compound; symmetry; system; theory; remark; result; experiment
ZnCuCdAu; No. 216; -; LDA; -; calculated band-gap energy 0.00 eV; -
InAl2BP4; Amm2; -; LAK; doubtful: it includes the strain energy of another functional's geometry; ΔHf -0.33 eV/atom; -
Ga2MoTi3; No. 10; -; PBEsol; -; average DOS within approximately ±0.4 eV of the Fermi level 0.576 states/eV per atom; -
AlMo2C; No. 166; constrained to the Ti2AlC lattice; HSE06; -; "average DOS within approximately ±0.2 eV of the Fermi level 0.913 states/eV per atom; average Fermi velocity 3.504 10⁵ m/s"; -
Al2GaPAs2; No. 44; -; r2SCAN; -; "lattice parameter a 3.962 angstrom; unit-cell parameter b 11.88 angstrom; lattice parameter c 5.604 angstrom; density ρ 3.832 g/cm³; mean distance to the closest neighbouring atom 2.398 angstrom"; -
2H-tungsten disulphide; No. 194; at p = 4.5 GPa; vdW-DF-C09; -; atomic volume 16.4 Å3/atom; WS2 (P63/mmc) at ambient pressure: volume 17.68 Å³/atom (diffraction)
Ga2ZrLuLa; No. 119; at p = 2 GPa; AM05; -; atomic volume 23.4 Å3/atom; -
ruthenium aluminide; No. 67; -; r2SCAN; -; average DOS within approximately ±0.2 eV of the Fermi level 0.916 states/eV per atom; -
Hf4CF3; No. 221; -; PBEsol; -; atomic volume 13.3 Å3/atom; -
Ba3Y4O9; R3; -; HSE06; -; calculated band-gap energy 5.13 eV; band gap 5.59 eV (powder, diffuse reflectance)
InPt2Ti; No. 225; -; HSE06; -; calculated band-gap energy 0.00 eV; -
Zr3Ta2; No. 69; -; r2SCAN; -; ΔHf 0.13 eV/atom; -
Br3F; Cmc21; -; PBEsol+D3; without LO-TO splitting; maximum zone-center phonon frequency (no LO-TO splitting) 405 cm⁻¹; -
HgSc2Se2Te2; C2; on the lattice of HgGa2Se2Te2; PBEsol; without LO-TO splitting; maximum zone-center phonon frequency (no LO-TO splitting) 301 cm⁻¹; -
CuAgSb; No. 216; -; LDA; -; "average DOS within approximately ±0.2 eV of the Fermi level 0.339 states/eV per atom; average Fermi velocity 9.916 10⁵ m/s"; -
Al4Sb3As; No. 166; -; PET-MAD-S 1.6 (machine-learned potential); -; atomic volume 22.2 Å3/atom; -
Sc6As2PS3; No. 12; -; PET-OMAD-S (machine-learned potential); -; lowest q = 0 optical phonon frequency ν_opt (minus sign if imaginary) 125.3 cm⁻¹; -
Ru2SrS4O2; No. 5; biaxial ε∥ = +1%, (001) plane; MACE-MPA-0 (machine-learned potential); "doubtful: it relaxed to a cell whose proportions differ from the given one's by over 8%; without LO-TO splitting"; maximum zone-center phonon frequency (no LO-TO splitting) 439 cm⁻¹; -
W2NbS4Te2; No. 8; -; rVV10; -; "average DOS within approximately ±0.2 eV of the Fermi level 0.423 states/eV per atom; VRH shear modulus G 30.03 GPa; polycrystalline Young's modulus (Hill) 74.70 GPa; Voigt-Reuss-Hill Poisson ratio ν_VRH 0.244"; -
CrSi; P213; -; r2SCAN; -; "lattice parameter a 4.558 angstrom; density ρ 5.619 g/cm³; mean distance to the closest neighbouring atom 2.281 angstrom"; a = 4.629 Å (cubic B20, X-ray diffraction), density 5.38 g/cm³ (B20)
Ga4BP5; No. 119; -; HSE06; -; calculated minimum vertical band gap 1.408 eV; -
AgCs5I4; No. 139; -; r2SCAN; -; ΔHf -1.48 eV/atom; -
SrSn4; I4/mmm; -; HSE06; -; calculated band-gap energy 0.00 eV; SrSn4 (Cmcm): band gap 0 eV (a metal, no gap)
RhTiLiGe; No. 216; -; PBEsol; -; "VRH shear modulus G 78.03 GPa; polycrystalline Young's modulus (Hill) 200.8 GPa; elastic stiffness constant C11 212.7 GPa; elastic stiffness constant C12 128.6 GPa; elastic stiffness constant C44 117.9 GPa"; -